DFT results

Ga3AlO6 [R3], -1.5% biaxial strain in the (0001) plane; PBE0@PBE; calculated electronic band gap: 5.65 eV [experiment: Al0.5Ga1.5O3 (alloy, monoclinic beta, C2/m): band gap 5.15 eV (film, XPS energy loss onset)]
WMo3N4 [Imm2], -1.2% uniaxial strain along [001]; DFT (LDA); calculated electronic band gap: 0.00 eV
InGaAl2Se6 [R3]; SCAN; calculated electronic band gap: 0.55 eV
AgMo [#166]; DFT (PBE); calculated electronic band gap: 0.00 eV
3C-SiC [#216], [001], [110] shear strain component = +3%; HSE06@PBE; calculated electronic band gap: 2.12 eV [experiment: unstrained SiC (3C, F-43m): band gap 2.36 eV (298 K)]
CaCdC2O6 [R-3]; LDA+U; calculated electronic band gap: 3.73 eV
GeSi11 [Pmm2]; TASK; calculated electronic band gap: 1.01 eV
SnSe, freestanding sheet; HSE06@PBE; calculated electronic band gap: 1.35 eV
Nb₂TaNa₃O₉ [#164], +2% biaxial strain parallel to (0001); vdW-DF-C09; calculated electronic band gap: 1.53 eV
ordered GaP₀.₂₅As₀.₅Sb₀.₂₅ [#25]; r2SCAN+rVV10; calculated electronic band gap: 0.70 eV
TiPbO₃ [#38], -1% biaxial strain parallel to (100); optB88-vdW; calculated electronic band gap: 2.19 eV
ordered InSe₀.₇₅S₀.₂₅ [#156], +1% biaxial strain parallel to (0001); PBE0@PBE; calculated electronic band gap: 1.53 eV